Calculated properties

Task: estimate the GAM result for SrTe3 [P-421m].
Answer: computed band gap 0.84 eV

Task: estimate the evGW@r2SCAN result for ordered Cs0.5K0.5TiO6I [C2, No. 5].
Answer: computed band gap 5.64 eV

Q: What does r2SCAN0 give for C8H6O4S2W [P-1, No. 2] (at 1 GPa)?
A: The computed band gap is 3.29 eV.

Task: estimate the HSE06 result for Ca4O11Zr4 [Amm2, No. 38] (on the lattice of Sr4Zr4O11).
Answer: computed band gap 1.07 eV

Task: estimate the HSE06 result for AsCaInS [R3m, No. 160].
Answer: computed band gap 1.21 eV

Q: What does mBEEF give for NpSe2 [P4/nmm, No. 129]?
A: The computed band gap is 0.00 eV.

Task: estimate the HSE06 result for La2Sb4Zn [P-4m2, No. 115] (on the lattice of Y2ZnSb4).
Answer: computed band gap 0.00 eV

Task: estimate the r2SCAN result for C2SiTa [Pmm2, No. 25].
Answer: computed band gap 0.00 eV

Task: estimate the HSE06+D3(BJ) result for C31H19N3 [Cc] (-1.5% biaxial strain in the (001) plane).
Answer: computed band gap 3.18 eV

Task: estimate the vdW-DF2 result for LaNbO6Sr2 [C2/m, No. 12].
Answer: computed band gap 3.12 eV

Task: estimate the r2SCAN result for Al10CuNi8Rh [I4/mmm, No. 139] (+4.5% biaxial strain in the (001) plane).
Answer: computed band gap 0.00 eV

Task: estimate the TASK result for AsCrS4 [C2/m, No. 12] (started as C2/m (form 1)).
Answer: computed band gap 0.99 eV

Task: estimate the r2SCANh result for PbZn2SSe2 [P3m1].
Answer: computed band gap 0.24 eV

Q: What does r2SCAN give for La2As4O8BrCl [I4/mmm] (on the lattice of La2Sb4O8BrCl)?
A: The computed band gap is 0.40 eV.

Task: estimate the DD-RSH-CAM result for C2H8ClNOGe [P-1, No. 2] (at 4.5 GPa).
Answer: computed band gap 7.45 eV

Q: What does TM give for WMo2Se6 [P-6m2]?
A: The computed band gap is 0.98 eV.

Task: estimate the HSE12s result for O3RuSr [I4/mcm, No. 140].
Answer: computed band gap 0.00 eV
As measured, O3RuSr (Pnma) has a band gap of 0 eV (a metal, no gap).

Q: What does LDA give for C5H5BrClN [Pca21, No. 29] (at 1.5 GPa)?
A: The computed band gap is 2.63 eV.

Task: estimate the r2SCAN result for Ba3Be3As2PH3 [R3] (+2.4% biaxial strain in the (10-10) plane, other dimensions held).
Answer: computed band gap 1.76 eV

Task: estimate the OFR2 result for PSe2 [R-3m, No. 166].
Answer: computed band gap 0.00 eV

Q: What does PBEsol+D3 give for ordered In0.75Al0.25P0.5Sb0.5 [P3m1, No. 156] (+0.5% biaxial strain in the (10-10) plane)?
A: The computed band gap is 0.00 eV.

Task: estimate the vdW-DF-cx result for Y2O2Te [I4/mmm].
Answer: computed band gap 1.08 eV

Task: estimate the PBEsol result for CuMgRbS2 [Cmme, No. 67].
Answer: computed band gap 2.19 eV

Q: What does QSGW give for NaO8P3 [C2/m, No. 12] (-3% uniaxial strain along [001])?
A: The computed band gap is 9.49 eV.

Task: estimate the PBEsol result for SrCu2SiS4 [P-42c] (at 1.5 GPa).
Answer: computed band gap 0.80 eV
In experiments on SrCu2SiS4 (P3121) at ambient pressure, the band gap is 3.04 eV (powder, 295 K, diffuse reflectance).

Q: What does vdW-DF-C09 give for CuHg2InS4 [Cm] (-3.6% biaxial strain in the (100) plane)?
A: The computed band gap is 0.00 eV.

Q: What does HSE06 give for La5Nb2O12 [C2/m, No. 12] (+2.25% uniaxial strain along [100], other dimensions held)?
A: The computed band gap is 0.00 eV.

Task: estimate the PBEsol result for Co4FeNi2 [R3m, No. 160] (-1% biaxial strain in the (0001) plane).
Answer: computed band gap 0.00 eV

Task: estimate the HSE12 result for As2Ni4P2PdRh3 [Pmm2, No. 25].
Answer: computed band gap 0.00 eV

Task: estimate the HSE06 result for CoN2O8Sr2 [C2/m, No. 12] (remark: doubtful: the step to a band edge, which was taken from another method's bands, may not hold here).
Answer: computed band gap 3.29 eV

Task: estimate the HSE06 result for Ba3SSe2 [P-3m1, No. 164] (+2% biaxial strain in the (11-20) plane).
Answer: computed band gap 2.86 eV

Q: What does rSCAN give for argyrodite BrLi6O5P (+1.5% biaxial strain in the (001) plane, other dimensions held)?
A: The computed band gap is 5.91 eV.